Calculations on CsEr₃Se₅ [Pnma, no. 62] with HSE06 (remark: 4f levels left out) yield a calculated smallest direct gap of 2.24 eV. Calculations on NpO2Cl2 [Pnma] with r2SCAN yield a calculated smallest direct gap of 1.04 eV and a calculated Eg^SOC of 0.69 eV. With r2SCAN+rVV10, we obtain for C20H26N4 [P-1] a calculated smallest direct gap of 4.21 eV. Calculations on AuCsF₆K [Cm, no. 8] with HSE06 yield a calculated smallest direct gap of 2.62 eV and a calculated Eg^SOC of 2.57 eV. With r2SCAN, we obtain for HMg₂Sb [P2₁/m, no. 11] a calculated smallest direct gap of 2.19 eV and a calculated Eg^SOC of 2.02 eV. With HSE06, we obtain for Cl₂PtSe₂ [C2/m, no. 12] a calculated smallest direct gap of 1.72 eV, a calculated Eg^SOC of 1.54 eV and a calculated lowest direct energy gap with spin–orbit effects of 1.70 eV. Calculations on InIr₂SbTa₂ [I4̄2d, no. 122] with HSE06 yield a calculated smallest direct gap of 1.40 eV, a calculated Eg^SOC of 1.40 eV and a calculated lowest direct energy gap with spin–orbit effects of 1.40 eV. With GW (G₀W₀@r2SCAN), we obtain for 6H-CdI₂ [P3m1, no. 156] a calculated smallest direct gap of 3.95 eV, a Z_VBM of 0.78, a renormalisation factor Z at the conduction-band minimum of 0.81, a calculated Eg^SOC of 3.44 eV and a calculated lowest direct energy gap with spin–orbit effects of 3.63 eV. When CdI2 (P63mc) is measured, the smallest direct gap is 3.8 eV (at an unstated temperature, by optical reflectivity, on a single crystal). When CdI2 (phase not stated) is measured, the band gap is 3.5 eV. Calculations on AlEuF₆ [Fm3̄m, no. 225] with r2SCAN yield a calculated smallest direct gap of 0.95 eV. Calculations on Na₅Sn₃Tl [P2₁/c, no. 14] with HSE06 yield a calculated smallest direct gap of 0.58 eV, a calculated Eg^SOC of 0.46 eV and a calculated lowest direct energy gap with spin–orbit effects of 0.57 eV. With r2SCAN+U, we obtain for Co₃F₅O [Pm, no. 6] a calculated smallest direct gap of 1.01 eV. With r2SCAN+rVV10, we obtain for AlCl₄Cs [Pnma, no. 62] a calculated smallest direct gap of 6.23 eV.